Calculated properties

Rb$_3$MgH$_5$ (space group I4/mcm, No. 140); DFT-PBE; volume: 21.9 Å³/atom; vs experimental value: Rb3MgH5 (P4/ncc): volume = 22.23 Å³/atom (diffraction)
Cs$_2$HgNiCl$_6$ (space group Fm$\bar{3}$m, No. 225); r2SCAN+rVV10; energy above competing phases: 33 meV/atom